C5H4CuN3O (Pnma): calculated and measured properties

Volume
- expt.: 11.05 Å³/atom (295 K, diffraction)
- calculated, r²SCAN+rVV10: 10.42 Å³/atom